| formula | symmetry | system | method | remark | E_f [eV atom⁻¹] | lab value |
|---|---|---|---|---|---|---|
| CaZn₃F₈ | Pm3̄m | - | SevenNet-0 (machine-learned potential) | - | -2.56 | - |
| SnGeSb4Te8 | P2/m | - | PET-OMat-S (machine-learned potential) | - | -0.02 | - |
| ordered W₀.₂₅Mo₀.₇₅S₂ | Pm | sheet, 1 layer | SevenNet-l3i5+D3(BJ) (machine-learned potential) | - | -0.91 | - |
| Na₂Cd₃Se₃S | R3m | - | PET-OMAD-S (machine-learned potential) | - | -0.68 | - |
| ordered Zr₀.₅Ti₀.₅Si | Pmc2₁ | - | GGA-PBEsol | doubtful: it includes the strain energy of another functional's geometry | -0.89 | - |
| alpha-quartz GeO2 | P3221 | - | SevenNet-0+D3(BJ) (machine-learned potential) | - | -1.70 | formation enthalpy -131.7 kcal/mol (quartz type) |
| GeTe | Ibam | sheet, 1 layer | DFT-LDA | doubtful: it includes the strain energy of another functional's geometry | 0.14 | - |
| ordered Ta₀.₅Nb₀.₅C | P4/mmm | - | GGA-PBEsol | - | -0.66 | - |
| CsCl-type RuSi | - | - | GGA-PBEsol | doubtful: it includes the strain energy of another functional's geometry | -0.71 | RuSi (phase not stated): formation enthalpy -84.5 kJ/mol (298 K) |
| In₂GaSb₃ | Pm | - | GGA-PBEsol | - | -0.08 | - |
| TaW2 | P-3m1 | - | PET-MAD-S 1.6 (machine-learned potential) | - | -0.07 | - |
| Pd₂Au₃Ag | C2/m | - | PET-OMAD-S (machine-learned potential) | - | -0.07 | - |
| Y₃ICl₂ | - | sheet | MACE-MPA-0 (machine-learned potential) | - | -1.42 | - |
| TiGeCSi | P3m1 | - | GGA-PBEsol | - | -0.01 | - |
| CaH2GeO4 | I-42d | - | MACE-MPA-0 (machine-learned potential) | - | -1.99 | - |
| Ti4C2TeSe3 | Amm2 | - | rev-vdW-DF2 | - | -0.65 | - |
| Na₆ZnGa₂ | C2/m | - | GGA-PBEsol | - | 0.01 | - |
| InScO3 | C2/m | - | SevenNet-0 (machine-learned potential) | - | -2.53 | - |
| MoTe2 | P21/m | - | PBE+D3(BJ) | - | -0.26 | formation enthalpy -84 kJ/mol (powder, 298.15 K, quoted from O'Hare and Hope) |
| GeBiSbSe₄ | R3m | sheet, 1 layer | MACE-MPA-0 (machine-learned potential) | doubtful: it includes the strain energy of another functional's geometry | -0.28 | - |
| HfSnSe₂Te₂ | Pm | - | optB88-vdW | doubtful: it includes the strain energy of another functional's geometry | -0.63 | - |
| Sn₂SiGeO₈ | Immm | - | DFT-LDA | doubtful: it includes the strain energy of another functional's geometry | -2.21 | - |
| SrZrO₃ | P4/mbm | - | GGA-PBEsol | - | -3.40 | SrZrO3 (Pnma): formation enthalpy -1767.3 kJ/mol (298 K) |
| GaAlNAs | R3m | - | PW91 | doubtful: it includes the strain energy of another functional's geometry | -0.31 | - |